orthorhombic ordered Cs0.5Rb0.5S (space group Imm2), S-site Se, 4.17% Se-doped; HLE16; calculated widest band gap in the vicinity of the Fermi level 2.544 eV; calculated E_gap (HOMO-LUMO) 2.544 eV
chalcopyrite-type CuPN2, P-site Fe, 1-in-8 replacement; DFT-HSE06; calculated widest band gap in the vicinity of the Fermi level 1.605 eV; calculated E_gap (HOMO-LUMO) 0.000 eV; M_tot per cell 3 μ_B; maximum local spin moment 3.693 μ_B
NiWO4 (space group P2/c); DFT-HSE06 (remark: not the ground state); calculated widest band gap in the vicinity of the Fermi level 3.432 eV; calculated E_gap (HOMO-LUMO) 3.432 eV; maximum local spin moment 1.747 μ_B; vs experiment: band gap = 2.97 eV (wolframite), ordered moment = 2.25 μB (for Ni, by neutron diffraction, on a single crystal)
cupric molybdate-III; HISS (remark: not the ground state); calculated widest band gap in the vicinity of the Fermi level 3.383 eV; calculated E_gap (HOMO-LUMO) 3.383 eV; maximum local spin moment 0.802 μ_B
monoclinic CsRbAgSb (space group P21/m); PBEsol+D3(BJ); calculated widest band gap in the vicinity of the Fermi level 1.094 eV; calculated E_gap (HOMO-LUMO) 1.094 eV
orthorhombic dicalcium stannate (space group Pbam), Sn-site Zr, 1-in-4 replacement; SCAN+rVV10; calculated widest band gap in the vicinity of the Fermi level 3.428 eV; calculated E_gap (HOMO-LUMO) 3.428 eV; vs experiment: undoped Ca2SnO4 (Pbam): band gap = 5.05 eV
KLaSiSe4 (space group P21), neutral Se vacancy (site 1 of 4), 28-atom cell; TPSSh; calculated widest band gap in the vicinity of the Fermi level 2.557 eV; calculated E_gap (HOMO-LUMO) 2.557 eV
orthorhombic ordered MgS0.25Te0.75 (space group Pmn21), S-site Cl, 1-in-4 replacement; DFT-HSE06; calculated widest band gap in the vicinity of the Fermi level 3.006 eV; calculated E_gap (HOMO-LUMO) 0.000 eV